Calculated properties

When CuAl2-type FeSn2 is calculated with rVV10 (remark: not the ground state), the density of states within about 0.4 eV of the Fermi level is 0.602 states/eV per atom, the spin polarisation near the Fermi level is -27.64 % and the largest spin moment on one atom is 1.491 μB. In the lab, it shows an ordered moment of 1.7 μB (for Fe, 5 K, magnetic structure in MAGNDATA).
We ran DFT (r2SCAN) on substitutional Se on the Sb site (Se(Sb)) (site 1 of 8) in In3Ga4AlSb8 (space group Pm) (1 in 16) (remark: doubtful) and found that its substitution energy is -0.2 eV.
When a neutral Pt vacancy in Ca6RhPt (space group P-31c) (32-atom cell, from the pure elements) is calculated with DFT-PBEsol, the formation energy is 1.9 eV.
When scheelite-type BaWO4 is calculated with WC, the shear modulus (Hill average) is 25.23 GPa, the Young's modulus (Hill average) is 66.92 GPa, the elastic constant C11 is 97.58 GPa, the elastic constant C12 is 61.51 GPa, the elastic constant C13 is 45.39 GPa and the elastic constant C33 is 84.31 GPa.
When Sc2Pd5Al (space group Pbam) is calculated with DFT (r2SCAN), the lattice constant a is 5.595 Å, the lattice constant b is 10.96 Å and the lattice constant c is 4.116 Å.
When the (1 0 0) RbLiZnO2 surface (space group I-4m2) (3.5 Å film) is calculated with DFT (r2SCAN), the surface energy is 0.6 J/m2.
When Cs2AsPS6 (space group Imm2) is calculated with hybrid DFT (HSE06), the mean distance from As to its 4 nearest neighbours is 2.172 Å.
When alpha-TeO2 (space group P4_12_12) is calculated with MACE-MPA-0 (machine-learned potential), the elastic constant C44 is 29.68 GPa and the Poisson's ratio (Hill average) is 0.223. Experiment gives it a C44 of 27 GPa (paratellurite, single crystal) and a Poisson's ratio of 0.31 (tetragonal, 298 K, Hill average from single-crystal constants, ultrasonic pulse).
We ran hybrid DFT (HSE06) on RaFAt (space group P4/nmm) and found that its calculated band gap is 4.0 eV.
When Ba3Nb2TiO9 (space group P-3m1) is calculated with SevenNet-l3i5 (machine-learned potential), the formation energy is -2.9 eV/atom.
When Ca2Mg3In2 (space group P-1) is calculated with DFT-PBEsol, the volume is 27 Å³/atom.
We ran SOGGA on IrCu7 (space group Fm-3m) and found that its density of states within about 0.4 eV of the Fermi level is 0.521 states/eV per atom.